First-principles data

Ti2IrGe2 (001) [C2/m], film 8.4 angstroms in thickness
functional: TM
mean density of states in a window of roughly ±0.2 eV centred on EF: 0.614 states/eV per atom

Sr2Pd4As3 (100) [I-4m2], film 4.3 angstroms in thickness
functional: LDA
WF: 3.67 eV

Hf2Zr4AgAu [P4/mmm]
functional: SCAN+rVV10
mean density of states in a window of roughly ±0.4 eV centred on EF: 0.833 states/eV per atom

OsRuP4 [P2/m], Co_Ru, site fraction 1/8
functional: r²SCAN
energy of substitution: 0.90 eV

AsS [C2/m]
functional: rVV10
V/N: 24.3 Å³/atom
lab value: AsS (P21/c): volume 24.95 Å³/atom (293 K, diffraction)

Ti2Pt (100) [I4/mmm], film 7.8 angstroms in thickness
functional: HSE06
computed VBM–CBM gap: 0.00 eV

GeI2 [P63mc], ultrathin sheet, 2-layer-thick film
functional: HSEsol
EA: 3.62 eV

SnSe2 [R-3m], ultrathin sheet, 1-layer slab
functional: r2SCAN+D3(BJ)
computed VBM–CBM gap: 1.12 eV
lab value: bulk SnSe2 (phase not stated): band gap 1.0 eV (indirect, bulk)

LiCrP2O7 [P21]
functional: PBEsol+DMFT
largest long-lived d-shell local moment in the paramagnetic state: 2.946 μB
largest unscreened (instantaneous) d-shell local moment: 3.072 μB

Al3BNP3 (010) [Cm], film 8.7 angstroms in thickness
functional: HSE06
specific surface energy: 0.53 J m-2

Eu (10-11) [P63/mmc], film 11.6 angstroms in thickness
functional: r²SCAN
mean density of states in a window of roughly ±0.2 eV centred on EF: 1.702 states/eV per atom
spin polarisation near the Fermi level: 43.85 %
largest local spin magnetic moment μ_spin: 6.841 μB

NiAg2Cu4 (100) [I4mm], film 4.1 angstroms in thickness
functional: EAM (force field)
remark: doubtful: the cells may differ in a second way, such as a distortion that only some of them made, so their differences needn't come from the stated change
specific surface energy: 1.52 J m-2

VMo3 [Fm-3m], (110) surface, 8.7 Å film
functional: LDA
remark: doubtful
mean density of states in a window of roughly ±0.2 eV centred on EF: 0.818 states/eV per atom

La2Ag3InAl4 [P-4m2], Mg substituting for Ag (5-fold site), 1 in 12
functional: r²SCAN
a-axis length: 4.464 Å
lattice constant c: 11.06 Å
average bond length at the dopant site (5 nearest neighbors): 2.743 Å
ΔV/V (per-atom volumes): 0.885 %

Ba4SrSn3O12 [Im-3m], neutral O vacancy (next to 2 Sn), 40-atom cell, from the pure elements
functional: MACE-MPA-0 (machine-learned potential)
energy of formation: -1.12 eV

Cs2Se2O5 [P1]
functional: GW (G₀W₀@PBE)
computed maximum bandgap in the neighbourhood of the Fermi energy: 6.383 eV
computed HOMO-LUMO energy gap ΔEHL: 6.383 eV

MgIrZn2O6 [R3], Li_i^{0}, 40-atom supercell
functional: r2SCAN+SOC
mean density of states in a window of roughly ±0.4 eV centred on EF: 0.431 states/eV per atom

Sr2ZnGa2 (010) [C2/m], film 7.1 angstroms in thickness
functional: r²SCAN
mean density of states in a window of roughly ±0.2 eV centred on EF: 0.624 states/eV per atom

CdHg2Te3 [P3m1], Au_Hg (site 3 of 4), site fraction 1/12
functional: r²SCAN
energy of substitution: 0.70 eV

Rh4CoNi5 [C2/m]
functional: PET-OMat-S (machine-learned potential)
Hill-averaged shear modulus GH: 94.13 GPa
modulus of elasticity (Hill average): 241.6 GPa
Poisson's ratio (Hill): 0.283
longitudinal sound velocity vl (polycrystalline): 5.483 km s⁻¹
transverse elastic wave velocity in the polycrystal: 3.014 km s⁻¹
θD from elastic constants: 434.0 K

Co2NiCu2 (10-11) [R-3m], film 4.3 angstroms in thickness
functional: vdW-DF2
net spin moment: 0.85 Bohr magnetons per atom

2H-NbTe2, ultrathin sheet, 2-layer-thick film
functional: r2SCAN+D3(BJ)
energy of cleavage: 0.52 J m-2

Pt3AgCu8 [C2/m], (001) surface, 12.8 Å film
functional: PBEsol
remark: doubtful: the cells may differ in a second way, such as a distortion that only some of them made, so their differences needn't come from the stated change
WF: 4.98 eV

Ge2ZrF8 [C2/m]
functional: r2SCAN+rVV10
average layer spacing d_avg: 4.943 Å

Cd2HgZn2S5 [Cm]
functional: Stillinger-Weber (force field)
Hill-averaged shear modulus GH: 32.50 GPa
modulus of elasticity (Hill average): 84.93 GPa
Poisson's ratio (Hill): 0.307
longitudinal sound velocity vl (polycrystalline): 4.722 km s⁻¹
transverse elastic wave velocity in the polycrystal: 2.494 km s⁻¹
θD from elastic constants: 292.9 K

Mn2CoIn [F-43m]
functional: N12
remark: doubtful
mean density of states in a window of roughly ±0.4 eV centred on EF: 0.763 states/eV per atom
spin polarisation near the Fermi level: 38.50 %
largest local spin magnetic moment μ_spin: 2.875 μB

LuYO4 [Cm], (010) surface, 9.1 Å film
functional: TM
ionization potential (IP): 3.97 eV

InSnSb [P63mc], (11-20) surface, 6.4 Å film
functional: PBEsol
computed VBM–CBM gap: 0.00 eV

TlHgInBrCl5 [P1]
functional: r²SCAN
formation energy per atom: -1.10 eV atom⁻¹

Ca2MgNi2 [P4/mbm], V_Mg^{0}, 30-atom supercell
functional: r²SCAN
average nearest-neighbor outward relaxation at the defect site: 0.277 Å
maximum displacement of a host atom from its unrelaxed position: 0.290 Å

Ag2SnSb [P21/m], H_i^{0}, 32-atom supercell, elemental reference states
functional: r²SCAN
energy of formation: 0.72 eV

W5Ag2 (100) [C2/m], film 9.2 angstroms in thickness
functional: r²SCAN
computed VBM–CBM gap: 0.00 eV